{"compound": "Ru4Ge3Si", "space_group": "R3, rhombohedral", "method": "PBE", "C44 [GPa]": 71.94}
{"compound": "TaW", "space_group": "Cmmm, orthorhombic", "method": "CHGNet 0.3.0 (machine-learned potential)", "remark": "without LO-TO splitting", "highest Γ-point phonon frequency [cm^-1]": 88}
{"compound": "Pd2Au3In2Si3", "space_group": "P2/m", "method": "PBEsol", "ΔEf [eV/atom]": -0.19}
{"compound": "SnGeSe2", "system": "two-dimensional crystal", "method": "PBEsol", "remark": "doubtful", "CBM depth below vacuum [eV]": 3.35}
{"compound": "B20 CoSi", "system": "(111) in-plane biaxial strain of +0.8%", "method": "PBEsol", "lattice parameter along the a axis [Å]": 4.401, "calculated density [g/cc]": 6.780, "mean nearest-neighbor separation [Å]": 2.304, "minimum first-shell distance around Si [Å]": 2.287, "distance from silicon to the furthest atom in its first coordination sphere [Å]": 2.740, "perpendicular strain ε⊥ along the (111) normal [%]": -0.579, "experiment": "unstrained CoSi (FeSi type (B20), P213): a = 4.447 Å (X-ray diffraction); unstrained CoSi (P213): density 6.57 g/cm³"}
{"compound": "IrMnSb", "space_group": "F-43m, cubic", "system": "constrained to the NiMnSb lattice", "method": "CHGNet 0.3.0 (machine-learned potential)", "vL (polycrystal) [km/s]": 4.003, "transverse acoustic velocity vT in polycrystalline form [km/s]": 0.764, "θD^el [K]": 100.5}
{"compound": "t-Te", "system": "ε_[1-100] = +0.75%, uniaxial", "method": "PBEsol", "min. optical phonon freq. at Γ (imag. as negative) [cm^-1]": 81.15}
{"compound": "Al2O3", "space_group": "R3m", "system": "+2.4% uniaxial strain along [0001]", "method": "PW91", "volume [Å³ per atom]": 9.4, "experiment": "unstrained Al2O3 (R-3c): volume 8.48 Å³/atom (diffraction)"}
{"compound": "Sr2NbZrS2O4", "space_group": "I4/m", "method": "LDA", "calculated density [g/cc]": 5.085, "mean nearest-neighbor separation [Å]": 2.265, "lattice parameter along the a axis [Å]": 5.688, "cell parameter along the c axis [Å]": 9.841, "mean distance between the niobium site and the 4 closest atoms [Å]": 2.002}
{"compound": "magnetite (Fe3O4)", "space_group": "Fd-3m, cubic", "system": "(001) in-plane biaxial strain of +1.2%", "method": "PBE", "remark": "not the ground state", "volume [Å³ per atom]": 11.1, "experiment": "unstrained Fe3O4 (Fd-3m): volume 10.54 Å³/atom (12 K, diffraction)"}
{"compound": "WPCl", "space_group": "P-6m2, hexagonal", "system": "pressurized to 0.5 GPa", "method": "r2SCAN+rVV10", "calculated electronic band gap [eV]": 0.00}
{"compound": "Zn3SeTe2", "space_group": "I-4m2, tetragonal", "system": "ε_[001] = -1.2%, uniaxial", "method": "rev-vdW-DF2", "average electron effective mass [m_0]": 0.08}
{"compound": "TiVO4", "space_group": "Pc, monoclinic", "system": "(010) in-plane biaxial strain of +1.5%", "method": "PW91", "electronic DOS in a window of about ±0.4 eV centered on the Fermi energy [states/eV per atom]": 0.335, "maximum local spin moment [μB]": 0.938}
{"compound": "LiZn2O3", "space_group": "C2/c, monoclinic", "method": "MACE-MPA-0 (machine-learned potential)", "remark": "without LO-TO splitting", "highest Γ-point phonon frequency [cm^-1]": 423}
{"compound": "Sr2MnBiO6", "space_group": "Fm-3m, cubic", "method": "r²SCAN", "remark": "doubtful: it includes the strain energy of another functional's geometry", "ΔEf [eV/atom]": -2.25}
{"compound": "α-PbO", "space_group": "P4/nmm, tetragonal", "method": "PBE0@PBE", "calculated smallest direct gap [eV]": 3.912, "experiment": "smallest direct gap 2.84 eV (300 K, optical absorption)"}
{"compound": "TiMoCN", "space_group": "R3m, rhombohedral", "method": "PET-MAD-S 1.6 (machine-learned potential)", "volume [Å³ per atom]": 10.0}
{"compound": "VNbC2", "space_group": "P-6, hexagonal", "method": "r2SCAN+rVV10", "remark": "doubtful: it includes the strain energy of another functional's geometry", "ΔEf [eV/atom]": -0.10}
{"compound": "NaCuZnTe2", "space_group": "P-4m2, tetragonal", "method": "PET-OMat-S (machine-learned potential)", "volume [Å³ per atom]": 26.3}
{"compound": "Hf3GeO8", "space_group": "Amm2, orthorhombic", "method": "PBE", "remark": "doubtful: it includes the strain energy of another functional's geometry", "ΔEf [eV/atom]": -2.95}
{"compound": "Al3PAs2", "space_group": "Imm2", "method": "HSE06@PBE", "calculated electronic band gap [eV]": 2.10}
{"compound": "EuCuO2", "space_group": "R-3m, rhombohedral", "method": "r²SCAN", "remark": "doubtful: it includes the strain energy of another functional's geometry", "ΔEf [eV/atom]": -2.23}
{"compound": "ReNbS2Te2", "system": "two-dimensional crystal, isotropic in-plane strain of +2.4%", "method": "PBE", "remark": "doubtful", "CBM depth below vacuum [eV]": 3.77}
{"compound": "Sn5S9Se", "system": "two-dimensional crystal", "method": "r²SCAN", "remark": "doubtful", "CBM depth below vacuum [eV]": 5.18}
{"compound": "RhNiAl2", "space_group": "C2/m", "method": "PW91", "electronic DOS in a window of about ±0.2 eV centered on the Fermi energy [states/eV per atom]": 0.601, "⟨vF⟩ [10⁵ m/s]": 4.193}
{"compound": "Sr2HfTiO6", "space_group": "P4/mmm, tetragonal", "system": "pressurized to 4 GPa", "method": "LDA", "remark": "doubtful", "orientationally averaged effective hole mass (harmonic average) [m_0]": 1.163}
{"compound": "Ni4GeSi", "space_group": "P-6m2, hexagonal", "method": "PBEsol", "volume [Å³ per atom]": 11.0}
{"compound": "Sn2GeSiO8", "space_group": "P2/m, monoclinic", "method": "r²SCAN", "lattice parameter along the a axis [Å]": 4.530, "unit-cell parameter b [Å]": 2.995, "cell parameter along the c axis [Å]": 9.076, "calculated density [g/cc]": 6.287, "mean nearest-neighbor separation [Å]": 1.876}
{"compound": "RbVBr3", "space_group": "P63/mmc, hexagonal", "method": "PBEsol", "remark": "doubtful: the run may have ended in a false, metastable or unconverged electronic or spin state", "total magnetic moment per atom [Bohr magnetons per atom]": 0.48}
{"compound": "TiZn2", "space_group": "Fd-3m, cubic", "method": "PBEsol", "calculated density [g/cc]": 6.845, "mean nearest-neighbor separation [Å]": 2.627, "lattice parameter along the a axis [Å]": 7.025, "mean distance between the titanium site and the 16 closest atoms [Å]": 2.945}
{"compound": "Ga4As3Bi", "space_group": "Pmm2, orthorhombic", "system": "(001) in-plane biaxial strain of +1.5%", "method": "SevenNet-0 (machine-learned potential)", "strain energy per atom [meV atom⁻¹]": 2.053, "average in-plane stress (σxx + σyy)/2 (tensile > 0) [GPa]": 0.837}
{"compound": "MoZrTiN3", "space_group": "P3m1", "method": "SevenNet-0 (machine-learned potential)", "polycrystalline shear modulus in the Voigt-Reuss-Hill approximation [GPa]": 57.69, "Young's modulus (Voigt–Reuss–Hill average) [GPa]": 160.5, "C11 [GPa]": 318.6, "C12 [GPa]": 197.0, "C13 [GPa]": 217.4, "C33 [GPa]": 308.2}